Simulation summary

[PBEsol] AlB2-type niobium diboride: average volume per atom = 9.1 Å³ per atom
[r²SCAN] rocksalt titanium nitride [Fm-3m], [111] axis strained uniaxially by +0.8%: average volume per atom = 9.5 Å³ per atom [measured: unstrained TiN (Fm-3m): volume 9.51 Å³/atom (diffraction)]
[r²SCAN] AuIn2 [Fm-3m], +2% biaxial strain in the (111) plane: average volume per atom = 24.2 Å³ per atom [measured: unstrained AuIn2 (Fm-3m): volume 22.91 Å³/atom (diffraction)]
[LDA] NbTi2C2N [I4mm]: average volume per atom = 10.0 Å³ per atom
[PBE] hexagonal close-packed lithium: average volume per atom = 20.1 Å³ per atom [measured: volume 21.34 Å³/atom (78 K, diffraction)]
[LDA] marcasite iron disulfide, P = 15 GPa: average volume per atom = 11.9 Å³ per atom [measured: FeS2 (Pnnm) at ambient pressure: volume 13.61 Å³/atom (diffraction)]
[WC] half-Heusler TiCoSb [F-43m], +1.2% biaxial strain in the (001) plane: average volume per atom = 16.7 Å³ per atom
[PBEsol] B3AlN4 [P3m1]: average volume per atom = 7.0 Å³ per atom
[PET-OMat-S (machine-learned potential)] wurtzite ZnSe [P63mc]: average volume per atom = 23.6 Å³ per atom [measured: volume 22.39 Å³/atom (diffraction)]
[LAK] fluorite calcium fluoride, P = 16 GPa: average volume per atom = 11.9 Å³ per atom [measured: CaF2 (Fm-3m) at ambient pressure: volume 13.59 Å³/atom (298 K, diffraction)]
[PBE] alpha-zirconium [P6_3/mmc]: average volume per atom = 23.3 Å³ per atom [measured: volume 23.28 Å³/atom (diffraction)]
[PBEsol] NiAs-type CuSn, under biaxial strain of -2.4% in the (0001) plane: average volume per atom = 17.7 Å³ per atom [measured: unstrained CuSn (P63/mmc): volume 19.33 Å³/atom (diffraction)]